DFT results

Formula; Space group; Case; Theory; Remark; Result; experimental value
Cr1 La1 O6 Sb1; #9; temperature: 300; Boltzmann equation in PET-OMat, on a structure that the potential relaxed and DFT didn't; -; "MLIP-BTE average phonon linewidth normalized by frequency at room temperature 2.67 %; MLIP-BTE fraction of phonon thermal conductivity arising from intermode tunneling at room temperature 12.78 %; fraction of the scattering of heat-carrying phonons arising from four-phonon (4ph) processes at room temperature in a Boltzmann transport calculation with a machine learning interatomic potential (MLIP) 4.2 %; phonon mean-free-path at a normalised accumulated thermal conductivity of 0.5 at room temperature (Peierls–Boltzmann equation, ML interatomic potential) 13.9 nm"; -
Cd2 Na1; #191; -; r2SCAN+rVV10; -; ΔE_f -0.09 eV/atom; Cd2 Na1 (γ): formation enthalpy = -35 kJ/mol
Fe1 Nb1 Te3; #11; -; DFT (r2SCAN); -; "site magnetic moment (max.) 2.89 μB; μ_0M_s 0.00 T; magnetic energy difference ΔE = E_other − E_FM (lowest-energy other order) -57 meV per magnetic atom"; -
Nb3 P2; #62; -; G0W0 from r2SCAN; -; "G0W0 quasiparticle lifetime of electrons 2 eV above the Fermi level 6.6 fs; electron inelastic mean free path λ at 2 eV in the G0W0 approximation 1.7 nm; electron inelastic mean free path λ at 5 eV in the G0W0 approximation 0.5 nm; G0W0 hole lifetime at 2 eV 7.5 fs; inelastic scattering length of holes at 2 eV in the G0W0 approximation 1.21 nm"; -
Ge1 Hf4 N3; #194; -; DFT (r2SCAN); -; lowest principal value of ρ_e-ph at room temperature from the r2SCAN functional 31.79 micro-ohm cm; -
sodalite-type Ca4Al6O13; -; -; r2SCAN+U; -; volume 14.8 Å³ per atom; volume = 15.12 Å³/atom (diffraction)
Ca1 Ga1 Ge1 H1; #156; -; r2SCAN+rVV10; -; ΔE_f -0.54 eV/atom; -
MgNi3B4O10; P1; -; r2SCAN+U; -; volume 9.4 Å³ per atom; -
O3 Sr1; #41; -; DFT (r2SCAN); -; "shear modulus μ 20 GPa; modulus of elasticity 54 GPa"; -
As1 P3 Sn2 Zn2; #5; -; DFT (r2SCAN); -; magnetic moment 0.00 μB/atom; -
antifluorite Na2O; -; -; r2SCAN0; -; volume 13.5 Å³ per atom; volume = 14.25 Å³/atom (diffraction)
Ni9O10; P-1; -; DFT (r2SCAN); -; "D_calc 6.50 g cm⁻³; ΔE vs. competing phases 34 meV/atom; cohesive energy per atom 4.83 eV/atom"; -
cubic BaSnO3; #221; -; r2SCANh, of the electrons alone, at long wavelengths; -; "n_max − n_min 0.000; refr. index 2.025"; refractive index = 1.94 (cubic perovskite, single crystal, at 1000 nm)
ilmenite NaBiO3; -; -; strained cells' levels (r2SCAN, without spin-orbit coupling); -; deformation potential E_def of the valence band 1.5 eV; -
Ca1 O6 Sb2; #162; -; a learned potential, harmonic, on a structure that the potential relaxed and DFT didn't; -; "wavenumber of the lowest-lying q = 0 optical phonon computed with an ML potential (negative for an unstable mode) 143 cm^-1; highest Γ-point phonon frequency without LO-TO splitting (machine-learning potential) 690 cm^-1; phonon ω_min over cell-doubling q (ML potential, < 0 if imaginary) 72 cm^-1; MLIP minimum phonon frequency ω_min (negative if imaginary, otherwise 0) 0 cm^-1; phonon ω_max (MLIP) 770 cm^-1; average phonon frequency from a machine-learning interatomic potential 404 cm^-1"; -
Nb1 S1 V2; #121; -; DFT (r2SCAN); -; B_0 207 GPa; -
C-type FeP3O9; -; (1 1 -1) surface; r2SCAN+U; perhaps lowered by a distortion; surface formation energy 1.00 J/m^2; -
Al3 Ga1 O6; #2; -; hybrid DFT (HSE06); -; calculated E_g 5.78 eV; Al3 Ga1 O6 (alloy, R-3c): band gap = 7.88 eV (film, XPS energy-loss onset)
Ge1 P1 Se1; #52; -; HSE06+D3; -; volume 22.7 Å³ per atom; -
Ga2 Ni2 Y1; #129; -; r2SCAN+rVV10; -; "plasma frequency along the a axis 5.14 eV; unscreened plasma frequency along b 5.14 eV; plasma frequency for light polarized along c 3.59 eV; maximum directional plasma frequency ω_p,max 5.14 eV"; -
O3 Sr1 Zn2; #36; -; r2SCANh; -; ΔE_f -2.09 eV/atom; -
Co1 La2 Sn4; #38; -; DFT (r2SCAN); -; "avg. imaginary dielectric constant from band-to-band transitions (800–2500 nm) 31.5; mean absorption cross section per unit volume of a small sphere in water at wavelengths from 700 to 1350 nm 4.8 μm² per μm³; mean absorption cross section per unit volume of a small sphere in water at wavelengths from 400 to 700 nm 14.5 μm² per μm³"; -
rhombohedral Al4C3; R-3m; (0001) surface; r2SCAN+rVV10; -; surface formation energy 1.40 J/m^2; -
Ti2Nb3Mo4; P-3m1; -; vdW-DF-cx; -; "D_calc 8.70 g cm⁻³; ΔE vs. competing phases 15 meV/atom; N(E_F) 1.12 per eV per atom"; -